Calculated properties

CaPbAl4Te8 (space group P422) by PET-MAD-S 1.6 (machine-learned potential) → heat of formation -0.75 eV per atom
C2HfSi (space group P6_3mc, no. 186) by PBEsol → heat of formation -0.03 eV per atom
Ga5AlAs6 (gallium aluminum arsenide) (space group Cm, no. 8) by PBE → heat of formation -0.36 eV per atom
CuPdOSe (space group Cm) by PBE (remark: doubtful: it includes the strain energy of another functional's geometry) → heat of formation -0.11 eV per atom
HfNbSi4 (hafnium niobium silicide) (space group Amm2, no. 38) by PET-MAD-S 1.6 (machine-learned potential) → heat of formation -0.50 eV per atom
YLuN2 (yttrium lutetium nitride) (space group P4/mmm, no. 123) by LDA → heat of formation -2.11 eV per atom
Pb2SnTi3O9 (space group P4/mmm) by r2SCAN (remark: doubtful: it includes the strain energy of another functional's geometry) → heat of formation -2.51 eV per atom
Ta2Se5 (space group Cmmm) by PBEsol → heat of formation -0.36 eV per atom
HfW2N3 (hafnium tungsten nitride) (space group P-3m1, no. 164) by PET-MAD-S 1.6 (machine-learned potential) → heat of formation -0.52 eV per atom
Hf2InS3 (hafnium indium sulfide) (space group P-3m1, no. 164) by PBE → heat of formation -1.17 eV per atom
NSeTa (space group P2_1/c, no. 14) by PBEsol → heat of formation -0.80 eV per atom
BaSrTi2S6 (barium strontium titanium sulfide) (space group P4/mmm, no. 123) by r2SCAN (remark: doubtful: it includes the strain energy of another functional's geometry) → heat of formation -1.82 eV per atom
Sb2SiZn (space group R3m, no. 160) by LDA (remark: doubtful: it includes the strain energy of another functional's geometry) → heat of formation 0.14 eV per atom
Hf10CoBi4Sb (space group I422) by PBE → heat of formation -0.20 eV per atom
Sn6GeSi3 (space group Cm) by r2SCAN → heat of formation 0.12 eV per atom
Be3CaO4 (space group Amm2) by PBEsol (remark: doubtful: it includes the strain energy of another functional's geometry) → heat of formation -2.54 eV per atom
Mn-Fe-Ni compound MnFe2Ni9 (space group P4/mmm, no. 123) by RPBE (remark: doubtful: it includes the strain energy of another functional's geometry) → heat of formation -0.08 eV per atom
CaZrO3 (calcium zirconium oxide) (space group P4mm, no. 99) by r2SCAN → heat of formation -3.51 eV per atom [measured: CaZrO3 (Pnma): formation enthalpy -1776 kJ/mol, or -3.682 eV/atom (powder, 298.15 K, hydrofluoric acid solution calorimetry)]
AlIn2P2As (space group I-4m2) by PET-OMAD-S (machine-learned potential) → heat of formation -0.30 eV per atom
2H-CuGaO2 by PBEsol → heat of formation -1.38 eV per atom
Nb-Ru-Co-Ag compound NbRuCoAg (space group Pmmm, no. 47) by rev-vdW-DF2 (remark: doubtful: it includes the strain energy of another functional's geometry) → heat of formation 0.13 eV per atom
MgZn2O3 (magnesium zinc oxide) (space group P3m1, no. 156) by MACE-MPA-0 (machine-learned potential) → heat of formation -1.97 eV per atom
Ta2TiVO8 (space group Imm2) by PW91 (remark: doubtful: it includes the strain energy of another functional's geometry) → heat of formation -2.81 eV per atom
δ-HfN by revTPSS → heat of formation -1.86 eV per atom [measured: formation enthalpy -88.24 kcal/mol (cubic)]